First-principles data

AgAuS2 (space group P-1), Cd substituting for Ag, 1 in 9 | HSE06 hybrid DFT | calculated largest eigenvalue gap in the neighborhood of the Fermi level: 0.364 eV
Pb₃O₄ (trilead tetraoxide) (space group Pbam), Fe replacing Pb (Fe(Pb)) (site 2 of 2), substitution level 1/12 | optB88-vdW+U | calculated largest eigenvalue gap in the neighborhood of the Fermi level: 1.293 eV | calculated energy gap between occupied and unoccupied states: 1.293 eV [experiment: undoped Pb3O4 (red lead, P42/mbc): band gap 2.25 eV]
tugtupite (Na₄BeAlSi₄O₁₂Cl), Mg replacing Na (Mg(Na)), substitution level 1/8 | HSE06 hybrid DFT | calculated largest eigenvalue gap in the neighborhood of the Fermi level: 6.041 eV | calculated energy gap between occupied and unoccupied states: 0.000 eV
chalcopyrite silver selenogallate, Sb replacing Ag (Sb(Ag)), substitution level 1/8 | r2SCAN meta-GGA | calculated largest eigenvalue gap in the neighborhood of the Fermi level: 0.488 eV | calculated energy gap between occupied and unoccupied states: 0.000 eV [experiment: undoped AgGaSe2 (I-42d): band gap 1.8 eV (powder, optical band gap)]
Ti2Fe2IrRhAl2 (space group P-4m2), neutral Ir vacancy, 32-atom cell | r2SCAN meta-GGA | calculated largest eigenvalue gap in the neighborhood of the Fermi level: 0.316 eV | calculated energy gap between occupied and unoccupied states: 0.000 eV
MgCdZn5O7 (space group R3m) | DFT-LDA | calculated largest eigenvalue gap in the neighborhood of the Fermi level: 0.485 eV | calculated energy gap between occupied and unoccupied states: 0.485 eV
Sr3CaIrO6 (space group R-3c), P substituting for O, 1 in 24 | evGW@r2SCAN | calculated largest eigenvalue gap in the neighborhood of the Fermi level: 2.441 eV | calculated energy gap between occupied and unoccupied states: 1.059 eV
Sr₃Bi₂Se₆ (space group R-3m), neutral Sr-on-Bi antisite defect (Sr(Bi)), 33-atom supercell | HSE06+D3(BJ) | calculated largest eigenvalue gap in the neighborhood of the Fermi level: 1.138 eV | calculated energy gap between occupied and unoccupied states: 0.000 eV
MgMn₂Cl₆ (space group C2/m), neutral missing Cl atom (v(Cl)) (next to 1 Mg and 2 Mn), 36-atom supercell | r2SCANh (remark: not the ground state) | calculated largest eigenvalue gap in the neighborhood of the Fermi level: 3.629 eV | calculated energy gap between occupied and unoccupied states: 0.196 eV | net magnetic moment of the simulation cell (spin only): 39 μ_B | maximum local spin moment: 4.560 μ_B
Cu2ZnSnSe4 (space group I-42m), Zr substituting for Cu, 1 in 10 | HSE06 hybrid DFT | calculated largest eigenvalue gap in the neighborhood of the Fermi level: 0.425 eV | calculated energy gap between occupied and unoccupied states: 0.000 eV [experiment: undoped Cu2ZnSnSe4 (kesterite): band gap 1.0 eV (direct)]
CdS (cadmium monosulfide) (space group R3m) | r2SCAN+D3(BJ)-ATM | calculated largest eigenvalue gap in the neighborhood of the Fermi level: 1.604 eV | calculated energy gap between occupied and unoccupied states: 1.604 eV [experiment: CdS (hexagonal (greenockite)): band gap 2.42 eV (direct)]
ZnTe (zinc telluride) | HSE06 hybrid DFT | calculated largest eigenvalue gap in the neighborhood of the Fermi level: 2.221 eV | calculated energy gap between occupied and unoccupied states: 2.221 eV [experiment: band gap 2.26 eV]
SnSi₁₁ (space group Pm) | HSE06 hybrid DFT | calculated largest eigenvalue gap in the neighborhood of the Fermi level: 0.789 eV | calculated energy gap between occupied and unoccupied states: 0.789 eV
Cs3KCl4 (space group Cmmm), neutral Cs-on-K antisite, 32-atom cell | DSH | calculated largest eigenvalue gap in the neighborhood of the Fermi level: 8.618 eV | calculated energy gap between occupied and unoccupied states: 8.618 eV
Rb₂PdO₂ (space group Immm), N replacing O (N(O)), substitution level 1/14 | DD-RSH-CAM | calculated largest eigenvalue gap in the neighborhood of the Fermi level: 3.800 eV | calculated energy gap between occupied and unoccupied states: 3.800 eV | net magnetic moment of the simulation cell (spin only): 1 μ_B | maximum local spin moment: 0.703 μ_B
spinel cadmium indium oxide | N12-SX | calculated largest eigenvalue gap in the neighborhood of the Fermi level: 2.689 eV | calculated energy gap between occupied and unoccupied states: 2.689 eV
Pb₆SSe₂Te₃ (space group P3m1) | HSE06 hybrid DFT | calculated largest eigenvalue gap in the neighborhood of the Fermi level: 0.863 eV | calculated energy gap between occupied and unoccupied states: 0.863 eV
Be₈PO₇ (space group Cm), two widely spaced dopants | r2SCAN0 (remark: doubtful: the moment doesn't fit the electron count, so bands are partly filled on this k-mesh) | calculated largest eigenvalue gap in the neighborhood of the Fermi level: 4.259 eV | calculated energy gap between occupied and unoccupied states: 0.000 eV | net magnetic moment of the simulation cell (spin only): 1 μ_B | maximum local spin moment: 0.182 μ_B
corundum-type In2O3 (space group R-3c) | DD-RSH-CAM | calculated largest eigenvalue gap in the neighborhood of the Fermi level: 3.867 eV | calculated energy gap between occupied and unoccupied states: 3.867 eV [experiment: optical gap 3.7 eV (corundum (α))]
Sr₂ScBiO₆ (space group R-3), Ba replacing Sr (Ba(Sr)), substitution level 1/8 | HSE06 hybrid DFT | calculated largest eigenvalue gap in the neighborhood of the Fermi level: 3.714 eV | calculated energy gap between occupied and unoccupied states: 3.714 eV
CdZn₃Si₂O₈ (space group Imm2), Sn replacing Si (Sn(Si)), substitution level 1/4 | HSE06 hybrid DFT | calculated largest eigenvalue gap in the neighborhood of the Fermi level: 3.148 eV | calculated energy gap between occupied and unoccupied states: 3.148 eV
wurtzite InP (space group P63mc) | GW (G0W0 from PBE) | calculated largest eigenvalue gap in the neighborhood of the Fermi level: 1.061 eV | calculated energy gap between occupied and unoccupied states: 1.061 eV [experiment: InP (P63mc): band gap 1.42 eV (nanostructure, 300 K, photoluminescence)]
InAlSb2 (space group Pm), neutral Al interstitial, 48-atom cell | AM05 | calculated largest eigenvalue gap in the neighborhood of the Fermi level: 0.506 eV | calculated energy gap between occupied and unoccupied states: 0.000 eV
WMoS₄ (space group Cm), P replacing S (P(S)) (site 1 of 4), substitution level 1/24 | GFN1-xTB (tight binding) (remark: doubtful: it relaxed to a cell whose proportions differ from the given one's by over 8%) | calculated largest eigenvalue gap in the neighborhood of the Fermi level: 1.219 eV | calculated energy gap between occupied and unoccupied states: 0.000 eV [experiment: undoped WMoS4 (alloy, P63/mmc): band gap 1.4 eV (photoluminescence at ambient conditions)]
In₃GaP₂Sb₂ (space group P1) | HSE06 hybrid DFT | calculated largest eigenvalue gap in the neighborhood of the Fermi level: 0.242 eV | calculated energy gap between occupied and unoccupied states: 0.242 eV
AgIn3As2Se2 (space group P-4m2) | HSE06 hybrid DFT | calculated largest eigenvalue gap in the neighborhood of the Fermi level: 0.488 eV | calculated energy gap between occupied and unoccupied states: 0.488 eV
In₂Ga₂S₃Te (space group P3m1), neutral missing In atom (v(In)) (site 1 of 2), 32-atom supercell | HSE06+D3(BJ) | calculated largest eigenvalue gap in the neighborhood of the Fermi level: 1.014 eV | calculated energy gap between occupied and unoccupied states: 0.000 eV | maximum local spin moment: 0.091 μ_B
In₄Al₄P₃As₅ (space group Cm), neutral In-on-Al antisite defect (In(Al)) (next to 4 As), 32-atom supercell | r2SCAN0 | calculated largest eigenvalue gap in the neighborhood of the Fermi level: 2.526 eV | calculated energy gap between occupied and unoccupied states: 2.526 eV
Mo₂S₃Se (space group R3m), I replacing Se (I(Se)) (site 1 of 2), substitution level 1/6 | HSE06+D3(BJ) (remark: doubtful: the moment doesn't fit the electron count, so bands are partly filled on this k-mesh) | calculated largest eigenvalue gap in the neighborhood of the Fermi level: 0.266 eV | calculated energy gap between occupied and unoccupied states: 0.000 eV | net magnetic moment of the simulation cell (spin only): 0.501 μ_B | maximum local spin moment: 0.142 μ_B [experiment: Mo2S3Se (alloy, P63/mmc): optical gap 1.79 eV (1 layer, photoluminescence)]
Sr₂GeO₄ (strontium orthogermanate) (space group P2₁/c) | DFT (PBEsol) | calculated largest eigenvalue gap in the neighborhood of the Fermi level: 3.720 eV | calculated energy gap between occupied and unoccupied states: 3.720 eV
Sr₃GeO₅ (space group P-43m), neutral O self-interstitial (Oᵢ), 36-atom supercell | HSE06 hybrid DFT | calculated largest eigenvalue gap in the neighborhood of the Fermi level: 4.010 eV | calculated energy gap between occupied and unoccupied states: 4.010 eV
WOCl₄ (tungsten tetrachloride oxide) (space group I4), vanadium replacing W, substitution level 1/5 | HSE06 hybrid DFT | calculated largest eigenvalue gap in the neighborhood of the Fermi level: 1.700 eV | calculated energy gap between occupied and unoccupied states: 0.614 eV | net magnetic moment of the simulation cell (spin only): 1 μ_B | maximum local spin moment: 0.220 μ_B